Calculated properties

Q: What does PBEsol give for InCl [Fm-3m]?
A: The V/N is 30.8 Å³/atom.
When InCl (P213) is measured, the volume is 29.56 Å³/atom (diffraction).

Q: What does HSE06 give for Ba4Al6O12S [I-43m]?
A: The V/N is 18.6 Å³/atom.

Q: What does PBEsol give for SrFeCr2O8 [P-3m1] (-1% [11-20] uniaxial strain)?
A: The V/N is 14.0 Å³/atom.

Task: estimate the PET-OMAD-S (machine-learned potential) result for W3Cu2Al4 [C2/m].
Answer: V/N 14.2 Å³/atom

Task: estimate the r²SCAN result for BaAl2ZrO6 [P4/mmm] (at 20 GPa).
Answer: V/N 9.7 Å³/atom

Task: estimate the r²SCAN result for ordered PbSe0.8Te0.2 [I4/m].
Answer: V/N 30.6 Å³/atom

Q: What does PET-OMAD-S (machine-learned potential) give for Rb2GeBr2I2 [I4/mmm]?
A: The V/N is 38.3 Å³/atom.

Task: estimate the PET-OMat-S (machine-learned potential) result for SrPdSn3 [I4mm].
Answer: V/N 27.1 Å³/atom
When SrPdSn3 (I4mm) is measured, the volume is 25.77 Å³/atom (diffraction).

Q: What does r²SCAN give for Ba2AgLiTe2F2 [P-4m2]?
A: The V/N is 24.9 Å³/atom.

Q: What does r²SCAN give for HfSTe [F-43m]?
A: The V/N is 28.3 Å³/atom.

Task: estimate the HSE06 result for K2SrZn2Se3S [P1].
Answer: V/N 28.6 Å³/atom

Q: What does LDA give for GeZrO3 [P4mm]?
A: The V/N is 13.4 Å³/atom.

Q: What does SOGGA11 give for Sn3Ge3Se5Te [P4mm] (biaxially strained by -0.8% in the (001) plane)?
A: The V/N is 23.6 Å³/atom.

Task: estimate the rev-vdW-DF2 result for InSH [Pm] (+2% [001] uniaxial strain).
Answer: V/N 23.0 Å³/atom

Task: estimate the r²SCAN result for HgAg5Zn2 [I4/mmm].
Answer: V/N 17.2 Å³/atom

Task: estimate the PET-OMat-S (machine-learned potential) result for corundum-type In2S3 (-0.75% [0001] uniaxial strain).
Answer: V/N 22.8 Å³/atom
Measurements on unstrained In2S3 (R-3c) find a volume of 21.83 Å³/atom (diffraction).

Task: estimate the EAM (force field) result for CoPd5Ni6 [Pmm2].
Answer: V/N 12.9 Å³/atom

Task: estimate the PBEsol result for MnFe3Si4 [R3].
Answer: V/N 10.9 Å³/atom

Q: What does r²SCAN give for Co3PtNi2 [P2/m]?
A: The V/N is 11.7 Å³/atom.

Task: estimate the PBEsol result for TmAgTe2 [R-3m].
Answer: V/N 27.3 Å³/atom

Task: estimate the optB88-vdW result for TaTe2 [R3m] (pressure: 6 GPa).
Answer: V/N 25.2 Å³/atom
Experiment gives TaTe2 (C2/m) at ambient pressure a volume of 26.32 Å³/atom (diffraction).

Q: What does r²SCAN give for VPdPt [Pmmn]?
A: The V/N is 14.3 Å³/atom.

Task: estimate the PET-OMAD-S (machine-learned potential) result for ZrNbCu2Sn4 [Cm].
Answer: V/N 18.8 Å³/atom

Q: What does PBEsol give for Ca8Mg6AlCd [Cmmm]?
A: The V/N is 28.8 Å³/atom.

Q: What does AM05 give for Pt2Si3 [P63/mmc]?
A: The V/N is 15.7 Å³/atom.

Task: estimate the vdW-DF result for K3AsP2 [C2/c].
Answer: V/N 34.6 Å³/atom

Q: What does r²SCAN give for AlNi2Cu5 [C2/m]?
A: The V/N is 11.4 Å³/atom.

Task: estimate the SevenNet-l3i5 (machine-learned potential) result for InAl3AsSb3 [R3m].
Answer: V/N 30.2 Å³/atom

Q: What does r²SCAN give for SiC [P-4m2]?
A: The V/N is 10.6 Å³/atom.
In experiments on SiC (24-layer polytype, R3m), the volume is 10.37 Å³/atom (diffraction).

Task: estimate the PET-MAD-S 1.6 (machine-learned potential) result for Pb2SnZnS4 [P4/mmm].
Answer: V/N 24.2 Å³/atom

Q: What does MACE-MPA-0 (machine-learned potential) give for AgInTe2 [P3m1] (biaxially strained by +1.6% in the (0001) plane)?
A: The V/N is 35.9 Å³/atom.
In the lab, unstrained AgInTe2 (I-42d) shows a volume of 33.02 Å³/atom (diffraction).

Task: estimate the HSE06+D3 result for GeBr4 [I-42m] (pressure: 6 GPa).
Answer: V/N 26.0 Å³/atom
In experiments on GeBr4 (P21/c) at ambient pressure, the volume is 34.68 Å³/atom (93 K, diffraction).